Simulation summary

We ran r²SCAN on Ba2WO5 [Pnma] (uniaxial strain ε = +1% along [001]) and found that its softest optical mode frequency at q = 0 (negative if unstable) is 42.63 1/cm, its ε_∞ (isotropic average) is 4.214 and its directionally averaged long-wavelength refractive index is 2.053. When YWN3 [R3c] (-3% axial strain along [11-20] at fixed cross-section) is calculated with rev-vdW-DF2, the strain energy per atom is 13.79 meV/atom and the σ_uniaxial (tensile > 0) is -12.39 GPa. When BaZnTe2O7 [Ama2] ((001) biaxial strain, ε_∥ = -3%, ε_⊥ = 0) is calculated with r²SCAN, the softest optical mode frequency at q = 0 (negative if unstable) is 50.91 1/cm. When CaLa2ZrO6 [R3] is calculated with PBEsol (remark: without LO-TO splitting), the highest optical phonon frequency at Γ is 641 1/cm. We ran WC on KNa3Pt2H4 [P-4m2] and found that its softest optical mode frequency at q = 0 (negative if unstable) is 55.63 1/cm. We ran BEEF-vdW on ZrTeHCl [R3m] (remark: without LO-TO splitting) and found that its highest optical phonon frequency at Γ is 1094 1/cm. We ran HSE06 on Cd3Zn2Sn [P4/mmm] and found that its softest optical mode frequency at q = 0 (negative if unstable) is -35.80 1/cm. When Hg2SiGeSe2 [Pc] is calculated with vdW-DF2 (remark: doubtful: it relaxed to a cell whose proportions differ from the given one's by over 8%), the average electron effective mass is 0.43 m_e. We ran r²SCAN on SnZnSe2 [P6_3mc] (remark: doubtful: it includes the strain energy of another functional's geometry) and found that its heat of formation is -0.5 eV atom⁻¹. We ran HSE06 on RbKAgSb [Ama2] and found that its computed electronic band gap is 1.7 eV. When In5N2PAs2 [Imm2] is calculated with r²SCAN, the lattice constant a is 3.952 Å, the unit-cell parameter b is 20.18 Å, the lattice parameter c is 5.506 Å, the volumetric mass density is 5.923 g/cc, the mean nearest-neighbor separation is 2.336 Å and the mean bond length at the As site for 4-fold coordination is 2.599 Å. We ran PBEsol+SOC on Lu2Zn2Al4SiGe [Amm2] (fixed La2Zn2Al4SiGe cell) and found that its computed electronic band gap is 0.0 eV. When HfZr3CN2 [Imm2] is calculated with r²SCAN, the average volume per atom is 14 A^3/atom. We ran PET-MAD-S 1.6 (machine-learned potential) on NbTiSi [I4/mmm] and found that its compression modulus is 161 GPa. When Mg2Zn2CdS5 [Cm] is calculated with LDA, the computed electronic band gap is 1.9 eV. We ran HSE06 on Ba2CdIn2O6 [C2/m] and found that its softest optical mode frequency at q = 0 (negative if unstable) is -101.0 1/cm. When PbSnO3 [C2/m] is calculated with vdW-DF-cx (remark: doubtful: it includes the strain energy of another functional's geometry), the heat of formation is -1.5 eV atom⁻¹. We ran r2SCAN+D3(BJ) on Hf2TiSe4S2 [C2/m] and found that its average volume per atom is 23 A^3/atom. We ran PET-MAD-S 1.6 (machine-learned potential) on Sc2HfIr2 [P-3m1] (+2.25% axial strain along [11-20] at fixed cross-section) (remark: without LO-TO splitting) and found that its highest optical phonon frequency at Γ is 242 1/cm. In experiments on SrGa2B2O7 (Cmcm), the volume is 11.67 Å³/atom (diffraction). When SrGa2B2O7 [R32] is calculated with r2SCAN+D4, the average volume per atom is 15 A^3/atom. We ran PBEsol on In2Sc2AlN5 [R3m] and found that its softest optical mode frequency at q = 0 (negative if unstable) is 92.62 1/cm. When Sr3SSe2 [Immm] is calculated with DSH, the computed electronic band gap is 3.8 eV. When Sr3Bi2O8 [R-3m] is calculated with r²SCAN (remark: without LO-TO splitting), the highest optical phonon frequency at Γ is 731 1/cm. We ran GFN1-xTB (tight binding) on In2AlP2As [I-4m2] (+0.8% biaxial strain in the (001) plane) and found that its softest optical mode frequency at q = 0 (negative if unstable) is 33.14 1/cm. When BaCdMgTe3 [Cmcm] is calculated with r²SCAN, the average electron effective mass is 0.29 m_e. We ran AM05 on Ti2PtIn [P4/mmm] and found that its average volume per atom is 17 A^3/atom. We ran PET-OMAD-S (machine-learned potential) on InGaAsBi [I212121] (remark: without LO-TO splitting) and found that its highest optical phonon frequency at Γ is 222 1/cm. When HfZrTa2Si2 [Cm] is calculated with PET-MAD-S 1.6 (machine-learned potential), the softest optical mode frequency at q = 0 (negative if unstable) is 102.8 1/cm. When Sr2AuP [R3m] is calculated with PBEsol, the average volume per atom is 30 A^3/atom. We ran r²SCAN on Y2OH4 [R-3m] and found that its average volume per atom is 10 A^3/atom. We ran r²SCAN on Mg3AlGaS6 [R3m] and found that its volumetric mass density is 2.608 g/cc, its mean nearest-neighbor separation is 2.393 Å, its lattice constant a is 3.851 Å, its lattice parameter c is 53.84 Å and its mean distance between the S site and its first-shell neighbors is 2.457 Å. When ZnTaN2 [P4/mmm] is calculated with PBEsol, the θ_D from the mean sound velocity is 521.9 K.